DFT results

According to DFT-PBE, Sn3SSeTe (Cm) has an atomic volume of 30 A^3/atom.

In the lab, unstrained PtBi2 (Pa-3) shows a volume of 25.09 Å³/atom (diffraction). At the PBE+D3(BJ) level, platinum dibismuthide (I4/mmm) ((001) in-plane biaxial strain of -1%) shows an atomic volume of 24 A^3/atom.

Measurements on Ge (Fd-3m) find a volume of 22.64 Å³/atom (298 K, diffraction). According to MACE-MPA-0 (machine-learned potential), R8 germanium (R-3) has an atomic volume of 22 A^3/atom.

According to DFT (LDA), Pb2CdI6 (P3m1) has an atomic volume of 37 A^3/atom.

At the DFT-PBE level, Ba3RuTi2O9 (P4/mmm) shows an atomic volume of 13 A^3/atom.

At the PBE+U level, Sr2CoAl3O8 (P21) shows an atomic volume of 14 A^3/atom.

According to PBE+U, Na2Mn3AsO8 (R-3m) has an atomic volume of 12 A^3/atom.

According to EAM (force field), NiAg3 (P4/mmm) (uniaxially strained by -0.5% along [110]) has an atomic volume of 16 A^3/atom.